DFT results

1. AuCuIn₂ (space group #164), (101̄0) slab, 3.6 Å film: GGA-PBEsol (remark: doubtful) density of states within about 0.2 eV of the Fermi level 0.593 states/eV per atom
2. Ca2In2O5 (space group Ima2), Hg substituting for In (4-fold site), 1 in 8: GGA-PBE substitution energy 3.7 eV
3. Al: optB88-vdW density of states within about 0.4 eV of the Fermi level 0.417 states/eV per atom, shear modulus (Hill average) 20.62 GPa, Young's modulus (Hill average) 56.27 GPa, elastic constant C11 93.33 GPa, elastic constant C12 56.89 GPa, elastic constant C44 22.40 GPa [observed: shear modulus 26 GPa (typical value), Young's modulus 69 GPa (bulk), C11 106.8 GPa (single crystal, 298 K, adiabatic), C12 60.41 GPa (single crystal, 298 K), C44 28.34 GPa (single crystal, 298 K)]
4. HfZrSe₂Te₂ (space group #6), 2D sheet, 1 layer: GGA-PBE (remark: doubtful: it includes the strain energy of another functional's geometry) formation energy -1.1 eV/atom
5. rock-salt RbH, (001) slab, 11.9 Å film: HSE06@PBE theoretical smallest direct gap 4.039 eV [observed: bulk RbH (Fm-3m): optical gap 4.91 eV (at an unstated temperature, by optical transmission)]
6. Mg2Cd4SSe5 (space group P3m1): r²SCAN+rVV10 electron effective mass 0.16 m_e
7. SnPtSe₄ (space group #12), 2D sheet, 1 layer: DFT-LDA electron affinity 4.9 eV
8. PbSn₂SSe₂ (space group #164), (101̄0) slab, 14.5 Å film: HSE06 hybrid DFT theoretical band gap 0.6 eV
9. Mg₈SiGe₃ (space group #221), substitutional bismuth impurity at the magnesium site (Bi_Mg), 1 in 16: GGA-PBE (remark: doubtful) substitution energy 1.6 eV
10. PdNiGeSi (space group Pmn21): GGA-PBE volume 14 Å³/atom
11. α-PtO₂ (space group #186), 2D sheet, 4 layers: PBE+D3(BJ) (remark: doubtful) electron affinity 5.5 eV
12. BaScO₂I (space group #15), substitutional tellurium impurity at the iodine site (Te_I), 1 in 6: r2SCAN meta-GGA (remark: doubtful: it includes the strain energy of another functional's geometry) substitution energy 2.3 eV
13. HfZrGe₂O₈ (space group #82), substitutional gallium impurity at the germanium site (Ga_Ge) (site 1 of 2), 1 in 4: GGA-PBEsol net spin moment of the cell 0.998 μB, largest spin moment on one atom 0.114 μB
14. NaLiO₄ (space group #10), (110) slab, 5.1 Å film: GGA-PBEsol work function 4.8 eV
15. LiBeAs (space group #129), (100) slab, 11.3 Å film: GGA-PBEsol theoretical band gap 1.2 eV
16. Cu₂CdTiS₄ (space group #121): PET-OMat-S (machine-learned potential) lowest optical phonon at the zone centre (negative if imaginary) 61.40 cm⁻¹
17. AlB2-type VB₂ (space group #191): GGA-PBE volume 8 Å³/atom [observed: volume 7.82 Å³/atom (diffraction)]
18. HfZrS₄ (space group #12): PBE+D3(BJ) volume 22 Å³/atom
19. scheelite-type HfGeO₄, neutral missing germanium atom (V_Ge), 24-atom cell: GGA-PBEsol mean outward shift of the defect site's first shell of neighbours 0.161 Å, largest shift of a host atom 0.183 Å
20. AlBPN (space group #26): GGA-PBEsol hole mass (harmonic mean over directions) 0.362 m_e, energy of mixing from AlBN2 and AlBP2 in the Pmc21 structure 111.4 meV/atom
21. In₂BAlN₄ (space group #82), (100) slab, 4.6 Å film: revPBE+D3(BJ) work function 4.0 eV
22. CdPSe₃ (space group #148), 2D sheet, 1 layer: DFT-LDA electron affinity 4.4 eV
23. BN (space group #42), 2D sheet, 1 layer: rev-vdW-DF2 cleavage energy 0.3 J/m2
24. CoTi (space group Pm-3m), (110) surface, 16.6 Å film: GGA-PBE density of states within about 0.2 eV of the Fermi level 0.769 states/eV per atom, spin polarisation near the Fermi level 41.87 %, largest spin moment on one atom 0.965 μB
25. SiGe (space group #8), neutral missing germanium atom (V_Ge) (site 4 of 6), 36-atom cell: GGA-PBE mean outward shift of the defect site's first shell of neighbours -0.281 Å, largest shift of a host atom 0.498 Å
26. MgO (space group Fm-3m), (110) surface, 8.8 Å film: GGA-PBEsol theoretical band gap 2.2 eV [observed: bulk MgO (magnesia, Fm-3m): band gap 7.8 eV]
27. Hf3Zr2N5 (space group C2/m): GGA-PBEsol density of states within about 0.4 eV of the Fermi level 0.307 states/eV per atom
28. Cd₂AsP₃ (space group #5), neutral missing cadmium atom (V_Cd), 24-atom cell, from the pure elements: r2SCAN meta-GGA (remark: doubtful: it includes the strain energy of another functional's geometry) formation energy 2.6 eV
29. NiCu3 (space group C2/m), (010) surface, 7.5 Å film: MACE-MPA-0 (machine-learned potential) surface energy 1.7 J/m2
30. K2PdF4 (space group I4/mmm), (001) surface, 6.4 Å film: GGA-PBEsol work function 2.9 eV
31. SnSiGe₂ (space group #160), neutral germanium antisite on the silicon site (Ge_Si) (site 1 of 2), 32-atom cell, from the pure elements: PET-OMat-S (machine-learned potential) formation energy -0.2 eV
32. zinc-blende GaAs (space group F-43m), (110) surface, 4.0 Å film: HSE06 hybrid DFT ionization potential 5.6 eV [observed: ionisation energy 5.5 eV (zinc blende, single crystal, (110) face, cleaved in UHV)]